Calculated properties

crystal; space group; functional; atomic volume [Å³/atom]; experimental value
YRh4Ga3; P4/mmm; r2SCAN; 15.0; -
CoGe53; F-43m; r2SCAN; 22.7; -
Lu8Bi7SbO32; C2; r2SCANh; 12.4; -
Fe2TiAl; Fm-3m; r2SCAN; 12.4; -
olivine-type LiScSiO4; -; r2SCAN; 10.7; volume 10.70 Å³/atom (diffraction)
Sr4As3; Pbam; r2SCAN+rVV10; 30.3; volume 30.46 Å³/atom (diffraction)
NbCd7Sn8Sb8As8; P1; r2SCAN+rVV10; 31.1; -
Sr24Ge7SiO40; Imm2; r2SCANh; 14.6; -
perovskite NaWO3; -; r2SCAN; 11.7; volume 11.50 Å³/atom (diffraction)
Ta2Cu; I4/mcm; PBEsol; 15.6; -
Mg3In2S6; R3; r2SCAN; 24.8; -
Na2AgGdBr6; R-3; r2SCAN+rVV10; 29.2; -